Simulation summary

* CoIrSi4 (space group P4/mmm, tetragonal): PBE atomic volume 14.2 Å^3/atom
* Hf2TiCN2 (space group I4mm, tetragonal): PBEsol atomic volume 11.0 Å^3/atom
* AuAg (space group R-3m, rhombohedral): EAM (force field) atomic volume 16.8 Å^3/atom
* PtPd2NiSi4 (space group Pm, monoclinic): PBEsol atomic volume 14.0 Å^3/atom
* ScGa3O6 (space group P1, triclinic): SevenNet-0 (machine-learned potential) atomic volume 11.0 Å^3/atom
* WTe2 (space group R3m, rhombohedral): rev-vdW-DF2 atomic volume 25.7 Å^3/atom
* Si2GeC (space group P-4m2): GFN1-xTB (tight binding) atomic volume 16.3 Å^3/atom
* ordered TaWMoAs2.5P0.5 (space group Cm, monoclinic): LDA atomic volume 15.8 Å^3/atom
* AgAuHg2Te2I2 (space group Pmc21): PBEsol atomic volume 32.6 Å^3/atom
* Au: EAM (force field) atomic volume 17.0 Å^3/atom; vs measured: volume = 16.96 Å³/atom (diffraction)
* ordered Al0.5In1.5NAs (space group P3m1, trigonal): PBE atomic volume 20.6 Å^3/atom
* ordered Ge0.5Si0.5O2 (space group C2221, orthorhombic): MACE-MPA-0 (machine-learned potential) atomic volume 15.7 Å^3/atom
* Sn3PbGe4Si4 (space group Cm, monoclinic): MACE-MPA-0 (machine-learned potential) atomic volume 26.3 Å^3/atom
* CrWN2 (space group P-3m1): r²SCAN atomic volume 9.1 Å^3/atom
* Na2LiN3C3O3 (space group Cm): PBE atomic volume 13.9 Å^3/atom
* Mg2Cd4SSe5 (space group P3m1, trigonal): PBE atomic volume 28.2 Å^3/atom
* ordered Hf0.5Ti0.5N (space group C2/m, monoclinic): PET-OMAD-S (machine-learned potential) atomic volume 10.4 Å^3/atom
* MgZnSnGeO6 (space group R3): SevenNet-l3i5 (machine-learned potential) atomic volume 11.1 Å^3/atom
* Ta2NbWCo12 (space group I4/mmm): MACE-MPA-0 (machine-learned potential) atomic volume 12.1 Å^3/atom
* CuPt-ordered In0.5Ga0.5As: PBEsol atomic volume 25.5 Å^3/atom
* Al6As4SbP (space group Cm, monoclinic): PBE atomic volume 24.1 Å^3/atom
* ordered MgSn0.5Si0.5N2 (space group Pm, monoclinic): r²SCAN atomic volume 12.3 Å^3/atom
* Ba2ZrPbO6 (space group Fm-3m, cubic): PBEsol atomic volume 15.2 Å^3/atom
* CaSb2 (space group P21/m, monoclinic): PBE atomic volume 28.7 Å^3/atom